Al6P3As2Sb in No. 156 was studied in r²SCAN, where its calculated minimum direct band gap equals 0.889 eV.

Within vdW-DF2, LiCuInAlTe3S in No. 1 is found to have a harmonic mean of the directional hole effective masses of 0.334 m_0 and an enthalpy of mixing ΔH_mix from the I-4 end members LiCuInAlTe4 and LiCuInAlS4 of 20.93 meV atom⁻¹.

Within PET-OMAD-S (machine-learned potential), Mg6IrRh2Cu3 in No. 12 (under 3 GPa pressure) (remark: without LO-TO splitting) is found to have a maximum zone-center phonon frequency (no LO-TO splitting) of 356 cm^-1.

Cu2Al in No. 139 (fixed Au2Al cell) was studied in r²SCAN (remark: without LO-TO splitting), where its maximum zone-center phonon frequency (no LO-TO splitting) equals 148 cm^-1.

pyrochlore Lu2Ti2O7 in Fd-3m (+0.5% uniaxial strain along [001]) was studied in mBEEF, where its calculated minimum direct band gap equals 3.174 eV.

Within MACE-MPA-0 (machine-learned potential), CaCu4Cd in No. 216 is found to have a volume per atom of 16 Å^3/atom.

Within PBEsol, ordered In0.5Al0.5Se in No. 12 (fixed InAlS2 cell) is found to have a minimum optical phonon frequency ω_min at the Γ point (imaginary modes negative) of 32.99 cm^-1.

Within LDA, HfMoSe4 in C2/m (remark: doubtful: it includes the strain energy of another functional's geometry) is found to have an E_form of -0.8 eV/atom.

Within r²SCAN, KRbLaYTe4 in P2/m is found to have a theoretical density of 4.626 g/cm^3, an average nearest-neighbor distance ⟨d_NN⟩ of 3.269 Å, a length of lattice vector a of 8.009 Å, a b lattice parameter of 4.623 Å, a c-axis length of 8.781 Å and a conventional unit cell angle β of 107.7 deg.

SrMo2Si2C in No. 123 was studied in vdW-DF-cx, where its mean density of states in a window of roughly ±0.4 eV centred on E_F equals 0.476 states/eV per atom.

Within r2SCAN+rVV10, coesite (SiO2) is found to have a volume per atom of 11 Å^3/atom. Measurements on SiO2 (C2/c) find a volume of 11.39 Å³/atom (diffraction).

CoAg2Cu in No. 123 was studied in PBEsol+SOC, where its mean density of states in a window of roughly ±0.2 eV centred on E_F equals 0.918 states/eV per atom, its largest atomic spin magnetic moment equals 1.799 μ_B and its largest absolute orbital contribution to an atom's magnetic moment equals 0.147 μ_B.

Ni5PTe2 in I4/mmm was studied in HISS, where its calculated electronic band gap equals 0.0 eV.

Rb4PdPtH4 in Cmmm (on the lattice of Cs4PdPtH4) was studied in optB88-vdW, where its calculated minimum direct band gap equals 1.024 eV.

Within PET-OMAD-S (machine-learned potential), CsPOBrCl3 in No. 1 is found to have a minimum optical phonon frequency ω_min at the Γ point (imaginary modes negative) of 36.73 cm^-1.

Within PBEsol, Ti3Rh2CoAl3 in No. 189 is found to have a transverse sound velocity v_t of the polycrystalline aggregate of 3.064 km s⁻¹ and a Debye temperature from elastic wave velocities of 421.9 K.

ordered Sc0.625Ga0.375N in No. 47 was studied in PBEsol (remark: doubtful), where its average high-frequency dielectric constant equals 10.93 and its mean long-wavelength refractive index equals 3.305.

cinnabar (HgS) (+1% (0001) biaxial strain) was studied in PET-OMAD-S+D3(BJ) (machine-learned potential) (remark: without LO-TO splitting), where its maximum zone-center phonon frequency (no LO-TO splitting) equals 325 cm^-1. In the lab, unstrained HgS (P3121) shows a highest zone-centre phonon of 342 cm⁻¹ (Raman and infrared spectroscopy).

MgPt6Al in No. 123 was studied in r²SCAN, where its basal-plane resistivity due to electron-phonon scattering at room temperature equals 18.71 μΩ-cm, its phonon contribution to the c-axis resistivity at room temperature equals 19.98 μΩ-cm, its electron-phonon coupling parameter equals 0.516 and its electronic MFP λ_e (T = 300 K) equals 5.186 nm.

NiAs-type MgSe (-0.75% (0001) biaxial strain) was studied in PET-OMAD-S+D3(BJ) (machine-learned potential), where its κ_l,avg (300 K) equals 7.251 W/mK, its lattice contribution to the thermal conductivity normal to the c axis at room temperature equals 6.399 W/mK, its κ_L along the c axis at room temperature equals 8.954 W/mK and its average lattice thermal conductivity of the isotopically pure crystal at room temperature equals 7.538 W/mK.

ordered ZnSe0.5Te0.5 in No. 166 was studied in PET-MAD-S 1.6 (machine-learned potential), where its B_0 equals 68 GPa.

Within HSE06, InSn in No. 123 (ε = +2% along [100], all other strain components zero) (remark: without LO-TO splitting) is found to have a maximum zone-center phonon frequency (no LO-TO splitting) of 75 cm^-1.

MgNdCo2P2 in No. 164 was studied in SevenNet-l3i5 (machine-learned potential), where its volume per atom equals 15 Å^3/atom.

Within TM, ordered LaTe0.5S0.5 in No. 160 is found to have a calculated electronic band gap of 0.0 eV.

Within optB88-vdW, CdHg5S2Se4 in No. 1 (remark: doubtful: it includes the strain energy of another functional's geometry) is found to have an E_form of -0.2 eV/atom.

Within LDA, InHfSb in No. 129 (remark: doubtful: it includes the strain energy of another functional's geometry) is found to have an E_form of -0.3 eV/atom.

MgZrIrGa in No. 216 was studied in PET-OMAD-S (machine-learned potential), where its shear modulus (VRH average) equals 34.18 GPa, its Young's modulus (Voigt–Reuss–Hill average) equals 94.74 GPa, its c11 equals 149.3 GPa, its c12 equals 132.9 GPa, its c44 equals 78.84 GPa and its Poisson's ratio ν_H in the Hill approximation equals 0.386.

ordered In0.5Ga0.5S in No. 160 (+0.5% strain applied along the [0001] axis) was studied in r2SCAN+D3(BJ), where its strain energy E_s equals 0.058 meV atom⁻¹ and its applied uniaxial stress (σ > 0 for tension) equals 0.166 GPa.

Within r2SCAN+SOC, Ga4AlN4Sb in Imm2 is found to have a mean density of states in a window of roughly ±0.4 eV centred on E_F of 0.123 states/eV per atom.

Within PET-MAD-S 1.6 (machine-learned potential), YAg3Ge in No. 99 is found to have an E_form of -0.3 eV/atom.

Within r2SCAN+SOC, Pt7Pd in Fm-3m is found to have a mean density of states in a window of roughly ±0.2 eV centred on E_F of 1.520 states/eV per atom.

Li5Cu in No. 123 was studied in r²SCAN, where its mean density of states in a window of roughly ±0.2 eV centred on E_F equals 0.398 states/eV per atom.